compound, symmetry, method, volume per atom [A^3/atom], measured
Hg2Cd10SeSTe10, P1, SevenNet-0 (machine-learned potential), 35.0, -
InGaO3, R-3, DFT (PBEsol), 11.1, InGaO3 (P63/mmc): volume = 11.42 Å³/atom (diffraction)
ordered In0.5Al0.5N, Cm, DFT (PBE), 13.1, -
Cu2AuAsS4, P-42m, PBE+D4, 19.5, -
NbScLiNa3N4, Pm, PET-OMat-S (machine-learned potential), 16.2, -
TeO2, P4_32_12, MACE-MPA-0 (machine-learned potential), 16.1, volume = 14.70 Å³/atom (diffraction)
ZrTaNbGa9, Cm, DFT (PBEsol), 16.0, -
ReSSe, P-1, PET-MAD-S 1.6+D3(BJ) (machine-learned potential), 19.6, -
AgCa, Cmcm, PBE+D3(BJ), 26.0, volume = 27.22 Å³/atom (diffraction)
WSSe, Pm, r2SCAN+D3(BJ)-ATM, 19.5, -
Cd3SeTe2, P31m, BLYP, 36.4, -
NbTaLiKO6, R3, SevenNet-0 (machine-learned potential), 12.9, -
Si2CN4, Aea2, DFT (PBE), 13.5, -
Al3Pt2, P-3m1, r2SCAN+D3(BJ)-ATM, 15.8, -
VTa5N6, P-6, BLYP, 11.6, -
GeBi2Se2Te2, R3m, rev-vdW-DF2, 29.7, -